Calculated properties

Cu4P3S4 (P-1) / PBEsol / volume: 17.7 Å³ per atom
Hf2GaC (R3m) / RPA@r²SCAN / energy of formation: -0.77 eV per atom
Hg3Zn4S3Te4 (R3m) / r2SCAN / lattice constant a: 4.243 Å / lattice constant c: 73.77 Å / density: 6.365 g/cm³ / mean distance to the nearest neighbour: 2.532 Å
Cu2CoSe3 (Pmmn) / r2SCAN / volume: 17.5 Å³ per atom
Ba3S (Cmme) / r²SCAN+D3(BJ) / volume: 43.8 Å³ per atom
Sc6Zn4CdSi (Cmmm) / r2SCAN / elastic Debye temperature: 379.3 K
TiCo3Al5 (Imm2) / SevenNet-l3i5 (machine-learned potential) (remark: doubtful: it relaxed to a cell whose proportions differ from the given one's by over 8%) / bulk modulus: 96 GPa
LiMgLa2Ru2Si4 (C222) / PET-OMat-S (machine-learned potential) / energy of formation: -0.55 eV per atom
ordered Mg0.4Cd0.4Zn0.2S (R3m), on the lattice of Mg2Cd2ZnSe5 / r2SCAN / mean distance to the nearest neighbour: 2.741 Å / mean distance from the S site to its 6 nearest neighbours: 2.767 Å
Sb2Se3 (R-3m), at 2 GPa / r2SCAN / volume: 24.5 Å³ per atom [expt.: Sb2Se3 (Pnma) at ambient pressure: volume 26.92 Å³/atom (diffraction)]
SrPtCl6 (R-3m) / r²SCAN+D3(BJ) / lattice constant c: 7.577 Å / density: 4.006 g/cm³ / mean distance to the nearest neighbour: 2.413 Å
Ru2CoNi2Al3 (R3m), +2% uniaxial strain along [1-100] / PBEsol / mean transverse strain: -0.634 %